Simulation summary

| compound | symmetry | system | theory | remark | result | observed |
|---|---|---|---|---|---|---|
| Hf6VSiC4 | P-6m2, #187 | - | PBEsol | - | ΔEf -0.7 eV per atom | - |
| BaSrHf2O6 | Pmm2, #25 | at 3 GPa | PBEsol | doubtful | hole effective mass (harmonic mean over directions) 1.200 m₀ | - |
| 15R-ZnS | - | -1% uniaxial strain along [1-100] | PBE+D3(BJ) | - | volume 19 Å³/atom | unstrained ZnS (15-layer polytype, R3m): volume 19.85 Å³/atom (diffraction) |
| MgScGaSnN4 | Pm | +2.4% biaxial strain in the (100) plane | PBEsol | - | volume 14 Å³/atom | - |
| Mg2Zn2OF6 | Pmmn, #59 | - | PBE+D3(BJ) | - | calculated lowest direct bandgap 3.859 eV | - |
| ordered Sn0.5Si0.5 | Pmma, #51 | - | GFN1-xTB (tight binding) | - | G_Hill 21.46 GPa; VRH Young's modulus 58.41 GPa | - |
| Si2N2O | Cmc21, #36 | - | PBEsol | without LO-TO splitting | highest Γ-point phonon frequency 1059 cm^-1 | - |
| NiFe | P4mm, #99 | started as P4mm | PBE | - | ΔEf 0.0 eV per atom | - |
| LiCdPtSn | F-43m, #216 | - | MACE-MPA-0 (machine-learned potential) | - | lowest zone-center optical phonon frequency (negative if imaginary) 94.76 cm^-1 | - |
| FeNiB | Ima2, #46 | +2.4% biaxial strain in the (001) plane | PET-OMat-S (machine-learned potential) | - | total energy per atom referenced to zero strain 10.24 meV atom⁻¹; average in-plane normal stress (+ tensile, − compressive) 7.653 GPa | - |
| MgSnAl4O8 | C2/m, #12 | - | SevenNet-l3i5 (machine-learned potential) | without LO-TO splitting | highest Γ-point phonon frequency 650 cm^-1 | - |
| KLaSn2O6 | P4/mmm, #123 | +1.5% biaxial strain in the (001) plane | r2SCAN+D3(BJ) | - | electron band mass 0.20 m₀ | - |